First-principles data

## SiO₂ in I4₁/amd, tetragonal
CHGNet 0.3.0 (machine-learned potential) results
atomic volume: 9 Å³ per atom
lab value: SiO2 (P3221): volume = 12.55 Å³/atom (diffraction)

## Zn₂HgCdS₄ in I4̄2m, tetragonal
HLE17 results
electron effective mass m*: 0.20 m₀

## TiMoCSi in R3m, rhombohedral
LDA results
mean density of states in a window of roughly ±0.2 eV centred on E_F: 0.774 states/eV per atom
mean carrier speed at the Fermi energy: 3.371 10⁵ m/s

## L10 FePt, +1.6% biaxial strain in the (001) plane, other dimensions held
optB88-vdW results
remark: not the ground state
calculated band-gap energy: 0.0 eV

## ZnGeIn₂O₅ in P3m1, trigonal
r2SCAN+rVV10 results
atomic volume: 13 Å³ per atom

## HgPbCs₂Cl₆ in Fm3̄m, cubic, -3.6% uniaxial strain along [111]
r²SCAN results
remark: doubtful
electron effective mass m*: 0.29 m₀

## CaMgV4O10 in Amm2
HSE06 results
calculated band-gap energy: 3.3 eV

## SnGe₁₂Pb₃ in Pm, monoclinic
PBEsol results
ΔH_f: 0.1 eV atom⁻¹

## Sn₃Pd in Pmmn, orthorhombic, +0.5% biaxial strain in the (001) plane
r²SCAN results
calculated band-gap energy: 0.0 eV

## C₇H₃ClN₂O₂ in P1̄, triclinic, at 3 GPa
DD-PBE0 results
calculated band-gap energy: 4.7 eV

## Ga₅Cu₂Ti in I4/mmm, tetragonal
PET-OMat-S (machine-learned potential) results
frequency of the lowest Γ-point optical mode (negative values denote imaginary frequencies): 77.82 cm^-1

## SnPb₇Se₈ in Fm3̄m, cubic, -1% biaxial strain in the (001) plane
PET-MAD-S 1.6 (machine-learned potential) results
atomic volume: 29 Å³ per atom

## Ni₃Pt₄W₂ in C2/m, monoclinic, +2.4% uniaxial strain along [100], other dimensions held
HISS results
mean density of states in a window of roughly ±0.2 eV centred on E_F: 0.338 states/eV per atom

## TiNb2Si2C5 in P3m1
PBEsol results
calculated band-gap energy: 0.0 eV

## C₁₃H₉BrN₂O₂S in P2₁/c, monoclinic
r2SCAN+D3(BJ)-ATM results
calculated minimum direct band gap: 1.954 eV

## hcp Fe
LDA results
mean density of states in a window of roughly ±0.2 eV centred on E_F: 1.137 states/eV per atom
mean carrier speed at the Fermi energy: 3.804 10⁵ m/s